DFT results

monoclinic Al5GaIn2N8 [Cm, monoclinic], point defect Sc_In (site 1 of 2), 1 out of 4
functional: GW (G0W0 from PBE)
calculated widest gap near the Fermi level: 3.395 eV
calculated gap between filled and empty levels: 3.395 eV

Mg3Cd5Se8 [Pm], neutral Se vacancy (site 2 of 6), 32-atom cell
functional: DFT-HSE06
calculated widest gap near the Fermi level: 2.623 eV
calculated gap between filled and empty levels: 2.623 eV

ferroelectric LiNbO3, point defect P_O, 1 out of 24
functional: DFT-HSE06
remark: doubtful
calculated widest gap near the Fermi level: 1.702 eV
measured: undoped LiNbO3 (R3c): band gap = 4.0 eV (approximate value)

Ga2Te5, nanosheet
functional: N12
calculated widest gap near the Fermi level: 0.911 eV
calculated gap between filled and empty levels: 0.911 eV

monoclinic BaGeO4Sr [P21/m, monoclinic], point defect V_O⁰ (site 3 of 3), 28-atom supercell
functional: HSEsol
calculated widest gap near the Fermi level: 3.846 eV
calculated gap between filled and empty levels: 3.846 eV

monoclinic GeIn2O7Si [Cm, monoclinic], point defect Pb_In, 1 out of 6
functional: DFT-HSE06
calculated widest gap near the Fermi level: 1.899 eV
calculated gap between filled and empty levels: 0.926 eV
net spin moment of the cell: 1 μB
largest spin moment on one atom: 0.215 μB

Zn8STe7 [R3m], neutral Te vacancy (site 4 of 7), 48-atom cell
functional: DFT-r2SCAN
remark: doubtful: the cells may differ in a second way, such as a distortion that only some of them made, so their differences needn't come from the stated change
calculated widest gap near the Fermi level: 0.999 eV
calculated gap between filled and empty levels: 0.999 eV

monoclinic Ga2O7Ti2 [P21/c, monoclinic]
functional: DFT-HSE06
calculated widest gap near the Fermi level: 4.997 eV
calculated gap between filled and empty levels: 4.997 eV

orthorhombic InN3ScY [Pmmn, orthorhombic], point defect Sn_In, 1 out of 8
functional: SCAN+rVV10
calculated widest gap near the Fermi level: 1.575 eV
calculated gap between filled and empty levels: 0.000 eV

orthorhombic CsF7Y2 [Cmmm, orthorhombic], point defect V_F⁰ (site 2 of 3), 40-atom supercell
functional: r2SCANh
calculated widest gap near the Fermi level: 5.356 eV
calculated gap between filled and empty levels: 1.775 eV
net spin moment of the cell: 1 μB
largest spin moment on one atom: 0.053 μB

orthorhombic Al2CaTe4 [Cccm, orthorhombic]
functional: BEEF-vdW
calculated widest gap near the Fermi level: 1.506 eV
calculated gap between filled and empty levels: 1.506 eV

orthorhombic CaO3Sn2 [Pnma, orthorhombic], point defect N_O (site 2 of 2), 8.33% N-doped
functional: GW (G0W0 from r2SCAN)
calculated widest gap near the Fermi level: 0.997 eV
calculated gap between filled and empty levels: 0.838 eV

tetragonal Ga2Mg3N8Si3 [P-4, tetragonal], point defect V_Mg⁰ (site 2 of 2), 32-atom supercell
functional: r2SCAN+D3(BJ)-ATM
calculated widest gap near the Fermi level: 1.734 eV
calculated gap between filled and empty levels: 0.745 eV

monoclinic K2Te5 [C2/m, monoclinic]
functional: PBEsol0
calculated widest gap near the Fermi level: 1.574 eV
calculated gap between filled and empty levels: 1.574 eV

thortveitite-type Ge2O7Sc2 [C2/m, monoclinic], point defect Li_Ge, 12.5% Li-doped
functional: DFT-HSE06
calculated widest gap near the Fermi level: 3.243 eV
calculated gap between filled and empty levels: 2.498 eV
net spin moment of the cell: 3 μB
largest spin moment on one atom: 0.822 μB

sillimanite (Al2O5Si), point defect Sn_Si, 1 out of 4
functional: DFT-PBEsol
calculated widest gap near the Fermi level: 3.633 eV
calculated gap between filled and empty levels: 3.633 eV
measured: undoped Al2O5Si (Pnma): band gap = 9.1 eV (single crystal, XPS valence edge plus core-level electron energy loss onset)

tetragonal AsCaLi [P4/nmm, tetragonal], point defect Li_Ca⁰, 24-atom supercell
functional: DFT-r2SCAN
calculated widest gap near the Fermi level: 1.597 eV
calculated gap between filled and empty levels: 0.000 eV

Ba2CN2I2 [C2/m], neutral Ba vacancy, 28-atom cell
functional: DD-r2SCANH
calculated widest gap near the Fermi level: 3.356 eV
net spin moment of the cell: 2 μB
largest spin moment on one atom: 0.423 μB

pyroxene-type BiGaO3, point defect As_Ga, 12.5% As-doped
functional: DFT-HSE06
calculated widest gap near the Fermi level: 2.159 eV
calculated gap between filled and empty levels: 2.159 eV

ilmenite-type GeMgO3 [R-3, rhombohedral], point defect P_Mg, 1 out of 8
functional: r2SCANh
calculated widest gap near the Fermi level: 1.975 eV
calculated gap between filled and empty levels: 1.415 eV
net spin moment of the cell: 1 μB
largest spin moment on one atom: 0.379 μB
measured: undoped GeMgO3 (Pbca): optical gap = 5.68 eV (polycrystal, 295 K, diffuse reflectance)

Ba3YSb3 [C2/c]
functional: DFT-HSE06
calculated widest gap near the Fermi level: 0.749 eV
calculated gap between filled and empty levels: 0.749 eV

orthorhombic Ag3AsS4 [Pmn21, orthorhombic]
functional: r2SCAN0
remark: doubtful
calculated widest gap near the Fermi level: 2.668 eV

monoclinic CaMg5Se6 [C2/m, monoclinic], point defect V_Mg⁰ (site 3 of 3), 36-atom supercell
functional: DFT-HSE06
calculated widest gap near the Fermi level: 3.042 eV
calculated gap between filled and empty levels: 0.000 eV
net spin moment of the cell: 0.000 μB
largest spin moment on one atom: 0.000 μB

α-PbO2-type GeO2 [Pbcn, orthorhombic], point defect Co_Ge, 1 out of 8
functional: DFT-r2SCAN
calculated widest gap near the Fermi level: 1.498 eV
calculated gap between filled and empty levels: 0.447 eV
measured: undoped GeO2 (rutile, P42/mnm): band gap = 4.68 eV

wolframite-type NbO4Sc [P2/c, monoclinic]
functional: DD-r2SCANH
calculated widest gap near the Fermi level: 5.617 eV
calculated gap between filled and empty levels: 5.617 eV
measured: optical gap = 4.8 eV (from a fit with excitons, not a Tauc plot, at room temperature, by diffuse reflectance, on a powder)

Li6UO6 [R-3m]
functional: DD-r2SCANH
calculated widest gap near the Fermi level: 5.883 eV
calculated gap between filled and empty levels: 5.883 eV

monoclinic S2Sb [C2/m, monoclinic]
functional: r2SCAN+D3(BJ)-ATM
calculated widest gap near the Fermi level: 1.356 eV
calculated gap between filled and empty levels: 1.356 eV

MgCd2ZnS4 [R3m]
functional: DFT-HSE06
calculated widest gap near the Fermi level: 2.571 eV
calculated gap between filled and empty levels: 2.571 eV

tetragonal CaF8LiU [I-4, tetragonal]
functional: r2SCANh
remark: doubtful
calculated widest gap near the Fermi level: 2.498 eV

cubic F3HNa4 [Pm-3m, cubic], point defect Ca_Na (next to 4 F and 2 H), 1 out of 16
functional: DFT-PBEsol
calculated widest gap near the Fermi level: 4.806 eV
calculated gap between filled and empty levels: 0.000 eV

triclinic AlAs2In3Sb2 [P1, triclinic]
functional: revM06
calculated widest gap near the Fermi level: 2.057 eV
calculated gap between filled and empty levels: 2.057 eV

GaAl3P3Sb [R3m], As substituting for P, 8.33% As
functional: B3LYP
calculated widest gap near the Fermi level: 1.815 eV
calculated gap between filled and empty levels: 1.815 eV